DFT results

formula & space group & case & theory & result & experimental value \\
\hline
Ba$_{2}$O$_{6}$SnTi & P4/mmm & +1% isotropic strain within the (110) plane & rigid-ion Morse (force field) & mean atomic volume 13.6 Å^3/atom & - \\
Hf & Fm-3m & - & DFT (r2SCAN) & mean atomic volume 22.6 Å^3/atom & Hf (P63/mmc): volume 22.35 Å³/atom (diffraction) \\
Ge$_{3}$Si$_{5}$ & Amm2 & - & HSE06@PBE & calculated lowest direct band-gap energy E$_{dir}$ 1.143 eV & - \\
PbAl2HfO6 & Imm2 & -1% biaxial strain in the (010) plane & DFT (PBE) & cell parameter a 5.395 Å; cell length b 7.602 Å; c-axis length 5.233 Å; mass density 8.289 g/cm^3; mean NN distance 1.972 Å; smallest first-neighbour distance of oxygen 1.863 Å & - \\
CuFe$_{2}$S$_{4}$Sc & P4/mmm & - & DFT (PBE) & mean atomic volume 16.1 Å^3/atom & - \\
AuCuSn8 & C222 & +2% uniaxial strain along [100], other dimensions held & DFT (PBEsol) & strain energy 2.628 meV/atom; applied uniaxial stress (σ > 0 for tension) 1.871 GPa & - \\
Co$_{3}$RuSi$_{4}$ & R3 & -1% isotropic strain within the (0001) plane & DFT (PBEsol) & net magnetization 0.11 μB/atom & - \\
InAlO3 & Pm-3m & - & SevenNet-l3i5 (machine-learned potential) & longitudinal sound velocity v$_{l}$ (polycrystalline) 7.066 km/s; transverse wave speed c$_{T}$ in a polycrystalline solid 3.738 km/s; elastic Debye temperature θ$_{D}$ 572.3 K & - \\